First-principles data

Within r2SCAN, NbIrCo2 (space group Amm2) (-2% axial strain in the [010] direction) is found to have a density of states within about 0.2 eV of the Fermi level of 0.738 states/eV per atom, an energy relative to the unstrained cell of 6.796 meV/atom and a uniaxial stress, positive in tension of -8.514 GPa.
BaCdAsF (space group P4/nmm) (-0.75% uniaxial strain along [001]) was studied in LDA, where its volume equals 21.8 Å³/atom.
CoPt7 (space group Fm-3m) ((001) plane strained biaxially by +2%, remaining dimensions unchanged) was studied in HSE06, where its spin polarisation near the Fermi level equals -20.92 % and its largest spin moment on one atom equals 2.550 μB.
PdFe (space group C2/m) was studied in PBEsol, where its net magnetic moment equals 1.59 μB/atom. In the lab, Fe0.5Pd0.5 (alloy, Fm-3m) shows a saturation moment per atom of 1.586 μB.